Simulation summary

Within r²SCAN+rVV10, HfMo3SSe5Te2 (Pm) is found to have a density of 7.119 g/cm³, a mean distance to the nearest neighbour of 2.554 Å, a lattice constant a of 5.968 Å, a lattice constant b of 3.427 Å, a lattice constant c of 13.10 Å and a β of the conventional cell of 90.31 °. Ta3W2Mo (P4/mmm) was studied in r2SCAN, where its formation energy equals -0.13 eV/atom. Within PBEsol, Lu2BiSbO6 (R3) (biaxially strained by -0.5% in the (0001) plane) is found to have a volume of 15.2 Å³/atom. ZnHg3S3Te (Pmn2_1) was studied in Stillinger-Weber (force field) (remark: without LO-TO splitting), where its highest zone-center phonon equals 413 cm-1. TiWTaC3 (P3m1) was studied in SevenNet-l3i5 (machine-learned potential), where its lowest optical phonon at the zone centre (negative if imaginary) equals 80.90 cm⁻¹. Zn5S3SeTe (R3m) was studied in r²SCANh, where its volume equals 21.9 Å³/atom. In the lab, MoC0.5 (alloy, β, hexagonal, P63/mmc) shows a band gap of 0 eV (a metal, no gap). Within BEEF-vdW, CMo2 (P-3m1) is found to have a calculated band gap of 0.00 eV. Pd2AgZn (P4/mmm) was studied in r2SCAN, where its density of states within about 0.2 eV of the Fermi level equals 0.232 states/eV per atom and its mean Fermi velocity equals 9.763 10⁵ m/s. Within PET-MAD-S 1.6 (machine-learned potential), Li2PbF6 (P-31m) is found to have a lowest optical phonon at the zone centre (negative if imaginary) of 136.3 cm⁻¹, a mean lattice thermal conductivity at 300 K of 3.990 W/(m K), a lattice thermal conductivity across the c axis at 300 K of 3.765 W/(m K), a lattice thermal conductivity along the c axis at 300 K of 4.442 W/(m K) and a mean lattice thermal conductivity at 300 K with a single isotope of each element of 3.996 W/(m K). CaCuO2 (P4/mmm) was studied in PBEsol, where its lowest optical phonon at the zone centre (negative if imaginary) equals 120.5 cm⁻¹. Within HSE06, Ga4BAs5 (R3m) (uniaxial [11-20] strain of +0.5%) is found to have a calculated smallest direct gap of 0.603 eV, an energy relative to the unstrained cell of 0.214 meV/atom and a uniaxial stress, positive in tension of 0.651 GPa. Within rev-vdW-DF2, TcNiPdSe6 (P312) (remark: doubtful: a missing or small moment may come from starting with too little spin, or none) is found to have a magnetic moment of 0.00 μB/atom. SrCr2F6 (P-31m) was studied in r2SCAN (remark: doubtful: the result may have an error that comes from the set-up or the analysis; without LO-TO splitting), where its highest zone-center phonon equals 428 cm-1. When unstrained CaFeOS (polar hexagonal layered, CaZnOS type, P63mc) is measured, the band gap is 1.43 eV (powder, diffuse reflectance UV-visible spectroscopy). CaFeOS (P21) (-1.2% biaxial strain in the (100) plane) was studied in PBEsol+DMFT, where its calculated band gap equals 2.47 eV. Within r2SCAN, BaSrAl2Ga2O8 (P-3) (+1% biaxial strain in the (0001) plane) is found to have a strain normal to the (0001) plane of -0.771 %. Ba5CaSi2O2 (Imm2) was studied in PBEsol, where its volume equals 27.9 Å³/atom. Within PBEsol, FeIr4 (R-3m) is found to have a magnetic moment of 0.48 μB/atom. Within DD-r²SCANH, K2Mg2AsSb (P4mm) is found to have a calculated smallest direct gap of 2.211 eV. Hg2Zn3S4Se (Imm2) (at the lattice parameters of Cd2Zn3S4Se) was studied in DD-RSH-CAM, where its calculated smallest direct gap equals 1.840 eV. Ta2PtPd (Amm2) was studied in r²SCAN+SOC, where its density of states within about 0.2 eV of the Fermi level equals 0.920 states/eV per atom and its mean Fermi velocity equals 3.203 10⁵ m/s. Be2ScWS3O3 (P1) was studied in PET-OMAD-S (machine-learned potential), where its shear modulus (Hill average) equals 54.41 GPa, its Young's modulus (Hill average) equals 141.4 GPa, its Poisson's ratio (Hill average) equals 0.300, its longitudinal speed of sound in a polycrystal equals 6.169 km/s, its transverse speed of sound in a polycrystal equals 3.299 km/s and its elastic Debye temperature equals 466.7 K. Ga2B3P5 (Imm2) was studied in HSE06 (remark: doubtful: it includes the strain energy of another functional's geometry), where its formation energy equals -0.31 eV/atom. Within PBEsol, LaCeY6Ag4 (I4/mmm) is found to have a spin polarisation near the Fermi level of 15.50 %, a largest spin moment on one atom of 0.619 μB and an energy of mixing from LaY3Ag2 and CeY3Ag2 in the P4/mmm structure of 7.779 meV/atom. When unstrained ZnS (4H, P63mc) is measured, the band gap is 3.85 eV. 4H-ZnS (uniaxial [11-20] strain of -1.2%) was studied in r2SCAN, where its calculated smallest direct gap equals 2.709 eV.